rhombohedral Sr₃HoRhO₆ (R3̄c) by r2SCAN → V/N 14.1 Å^3/atom
monoclinic Ca₂BiScO₆ (P2₁/c) by r2SCAN+rVV10 → V/N 12.7 Å^3/atom
orthorhombic CaRhBi (Pnma), no spin by r2SCAN → V/N 23.1 Å^3/atom
monoclinic Hg₂Tl₇ (C2/m) by r2SCAN+rVV10 → V/N 28.1 Å^3/atom
tetragonal Ti₃Pd₁₂Hg (P4/mmm) by r2SCAN → V/N 15.1 Å^3/atom
tetragonal BaPdIn₂Sn (I4mm) by r2SCAN → V/N 27.1 Å^3/atom
monoclinic BiSb₇Te₁₂ (C2/m) by HSE06+D3 → V/N 30.6 Å^3/atom
Hf4GaC2 (R-3m) by r2SCAN → V/N 16.3 Å^3/atom
hexagonal Sc₁₀In₃Te₃ (P6̄2m) by r2SCAN+rVV10 → V/N 22.9 Å^3/atom
rhombohedral Zr₇SnO₈Se₈ (R3) by r2SCANh → V/N 16.8 Å^3/atom
monoclinic Ca₂V₂O₇ (C2/m) by HSE06 → V/N 14.8 Å^3/atom
triclinic AgIn₁₂V₃O₂₈ (P1) by r2SCAN → V/N 11.9 Å^3/atom
orthorhombic CsLuCdTe₃ (Cmcm) by r2SCAN+rVV10 → V/N 36.3 Å^3/atom; vs lab value: volume 36.40 Å³/atom (293 K, diffraction)
cubic perovskite SrSiO₃ by r2SCAN+rVV10 → V/N 9.7 Å^3/atom; vs lab value: SrSiO3 (C2/c): volume 14.92 Å³/atom (293 K, diffraction)
SnGe7 (P-43m) by r2SCAN → V/N 24.3 Å^3/atom
orthorhombic CdP₂ (Pna2₁) by HSE06 → V/N 23.5 Å^3/atom; vs lab value: volume 23.07 Å³/atom (diffraction)
monoclinic CuCdGaS₃ (Cm) by r2SCAN → V/N 20.6 Å^3/atom
trigonal TbCrTeO₆ (P3̄1c) by r2SCAN+rVV10 → V/N 12.2 Å^3/atom
monoclinic GdB₂O₄(OH) (P2₁/c) by r2SCAN → V/N 8.7 Å^3/atom
trigonal Ba₂₄NiHf₅O₃₆ (P3̄) by r2SCAN → V/N 18.1 Å^3/atom
monoclinic Tl₃NdS₃ (P2₁/m) by r2SCAN+rVV10 → V/N 29.9 Å^3/atom
monoclinic K₆Ti₂O₇ (P2₁/c) by r2SCAN → V/N 19.1 Å^3/atom; vs lab value: volume 19.16 Å³/atom (diffraction)
GdPb3 (Pm-3m) by r2SCAN → V/N 28.8 Å^3/atom; vs lab value: volume 28.13 Å³/atom (diffraction)
Zr2TlC (P63/mmc) by r2SCAN → V/N 18.6 Å^3/atom